{"compound": "N3 Ru1 Sr1", "space_group": "Cmcm", "method": "PBEsol", "density of states within about 0.2 eV of the Fermi level [states/eV per atom]": 0.371}
{"compound": "Fe1 Pd1", "space_group": "Pm-3m", "system": "constrained to the CoFe lattice", "method": "optB86b-vdW", "density of states within about 0.2 eV of the Fermi level [states/eV per atom]": 1.334, "mean Fermi velocity [10⁵ m/s]": 3.095, "spin polarisation near the Fermi level [%]": -75.22, "largest spin moment on one atom [μB]": 2.726, "lab value": "unstrained Fe1 Pd1 (CuAu (L1_0) type, ordered, P4/mmm): ordered moment 2.9 μB (for Fe, extrapolated to 0 K, neutron diffraction and magnetization)"}
{"compound": "Al1 Fe1 Si2", "space_group": "Cmcm", "system": "uniaxial strain ε = +1.5% along [001]", "method": "r²SCAN", "lattice constant a [Å]": 3.455, "lattice constant b [Å]": 8.319, "lattice constant c [Å]": 7.177, "density [g/cm³]": 4.475, "mean distance to the nearest neighbour [Å]": 2.356, "shortest distance from Al to its first shell of neighbours [Å]": 2.355}
{"compound": "Al6 Co1 Fe1 Ru4", "space_group": "Amm2", "method": "rev-vdW-DF2", "remark": "not the ground state", "magnetic moment [μB/atom]": 0.17}
{"compound": "Ta2Mo2CN3", "space_group": "P3m1", "method": "vdW-DF-cx", "density of states within about 0.2 eV of the Fermi level [states/eV per atom]": 0.323}
{"compound": "Hf1 Te6 V1 Zr1", "space_group": "Cm", "system": "spin polarization neglected", "method": "r2SCAN+D3(BJ)", "volume [Å³/atom]": 28.8}
{"compound": "Hf1 O8 Zr3", "space_group": "Pmm2", "system": "shear strain of +1.5% between the [100] and [010] directions", "method": "PBEsol", "lowest optical phonon at the zone centre (negative if imaginary) [cm⁻¹]": 86.05, "mean electronic relative permittivity": 5.482, "long-wavelength refractive index (mean over directions)": 2.341}
{"compound": "C4 Hf2 Si1 Zr1", "space_group": "R3m", "method": "optPBE-vdW", "volume [Å³/atom]": 11.8}
{"compound": "Lu2 Si1 Zn3", "space_group": "Fmmm", "system": "constrained to the Sc2Zn3Si lattice", "method": "HISS", "density of states within about 0.4 eV of the Fermi level [states/eV per atom]": 0.372}
{"compound": "Fe1 Ir1 Mn4 Ta2", "space_group": "Pm", "method": "r²SCAN", "remark": "not the ground state", "calculated band gap [eV]": 0.00}
{"compound": "cotunnite-type stannous chloride", "space_group": "Pnma", "system": "initially P21/c", "method": "HSE06@PBE", "calculated band gap [eV]": 3.88, "lab value": "band gap 3.9 eV (300 K, diffuse reflectance)"}
{"compound": "Al5P2As3", "space_group": "I-4m2", "system": "at 2 GPa", "method": "PBEsol", "volume [Å³/atom]": 21.4}
{"compound": "Mn1 Mo1 P2", "space_group": "P63/mmc", "method": "HSE06", "remark": "doubtful", "formation energy [eV/atom]": -0.53}
{"compound": "Hf3 Mn2 Pd1", "space_group": "P4/mmm", "method": "HSE06", "remark": "doubtful: it includes the strain energy of another functional's geometry", "formation energy [eV/atom]": 0.01}
{"compound": "Al8 Hf1", "space_group": "I4/mmm", "method": "r²SCAN", "volume [Å³/atom]": 16.6}
{"compound": "F2 O1 P2 Sr2 Ti2", "space_group": "I4/mmm", "method": "r²SCAN", "formation energy [eV/atom]": -2.65}
{"compound": "Al1 Mo2 Ti3", "space_group": "P4/mmm", "system": "at 8 GPa", "method": "LDA", "density of states within about 0.2 eV of the Fermi level [states/eV per atom]": 0.990}
{"compound": "Fe1 Ir3", "space_group": "Cmcm", "system": "under biaxial strain of -1% in the (001) plane", "method": "PET-OMat-S (machine-learned potential)", "energy relative to the unstrained cell [meV/atom]": 4.251, "mean in-plane stress, positive in tension [GPa]": -4.561}
{"compound": "α-cristobalite germanium dioxide", "method": "PET-OMAD-S (machine-learned potential)", "volume [Å³/atom]": 14.8, "lab value": "GeO2 (P42/mnm): volume 9.22 Å³/atom (diffraction)"}
{"compound": "Co1 In2", "space_group": "Fddd", "system": "uniaxial strain ε = +1.5% along [001]", "method": "HISS", "calculated band gap [eV]": 0.00}
{"compound": "Au1 Ge1 In1 Se4", "space_group": "I-4", "system": "constrained to the AgInGeSe4 lattice", "method": "r2SCAN50", "calculated smallest direct gap [eV]": 3.639}
{"compound": "CoAuCu4", "space_group": "Pmmm", "method": "LDA", "remark": "doubtful: it includes the strain energy of another functional's geometry", "formation energy [eV/atom]": 0.10}
{"compound": "Re1 S1 Te1", "space_group": "F-43m", "system": "uniaxial strain ε = -1.5% along [110]", "method": "PBEsol", "energy relative to the unstrained cell [meV/atom]": 1.809, "uniaxial stress, positive in tension [GPa]": -1.808}
{"compound": "C1 Ga1 Zr3", "space_group": "Pm-3m", "method": "r²SCAN", "Poisson's ratio (Hill average)": 0.260, "longitudinal speed of sound in a polycrystal [km/s]": 6.231, "transverse speed of sound in a polycrystal [km/s]": 3.549, "elastic Debye temperature [K]": 446.4}
{"compound": "U2 Zr1", "space_group": "P6/mmm", "method": "PET-MAD-S 1.6 (machine-learned potential)", "elastic constant C44 [GPa]": 23.40, "Poisson's ratio (Hill average)": 0.375, "longitudinal speed of sound in a polycrystal [km/s]": 2.979, "transverse speed of sound in a polycrystal [km/s]": 1.333, "elastic Debye temperature [K]": 162.9}
{"compound": "B2 MnPd", "space_group": "Pm-3m", "system": "-2.4% biaxial strain in the (001) plane", "method": "HSE06", "remark": "not the ground state", "volume [Å³/atom]": 15.6, "lab value": "unstrained MnPd (Pm-3m): volume 15.63 Å³/atom (diffraction)"}
{"compound": "Al1 Ni2", "space_group": "I4/mmm", "method": "HSE06", "calculated band gap [eV]": 0.00}
{"compound": "CsCl-type TiRu", "system": "uniaxial strain ε = -0.5% along [111]", "method": "TPSS", "reflectance at 589 nm [%]": 60.74, "refractive index at 589 nm": 5.618, "extinction coefficient at 589 nm": 3.666, "refractive index at 193 nm": 0.841, "extinction coefficient at 193 nm": 2.786}
{"compound": "Li2TcF6", "space_group": "P-3m1", "method": "PBEsol", "formation energy [eV/atom]": -2.34}
{"compound": "In1 S1 Sc2", "space_group": "R-3m", "method": "PBEsol", "elastic constant C13 [GPa]": 61.89, "elastic constant C33 [GPa]": 137.2, "elastic constant C44 [GPa]": 57.55, "Poisson's ratio (Hill average)": 0.266, "longitudinal speed of sound in a polycrystal [km/s]": 5.414, "transverse speed of sound in a polycrystal [km/s]": 3.055}
{"compound": "BaScCuSe3", "space_group": "Cmcm", "system": "-3% uniaxial strain along [100]", "method": "r²SCAN", "longest distance from Sc to its first shell of neighbours [Å]": 2.744, "mean transverse strain [%]": 0.750}
{"compound": "Cs2NaSmCl6", "space_group": "Fm-3m", "system": "at 4 GPa", "method": "r²SCAN", "volume [Å³/atom]": 27.9}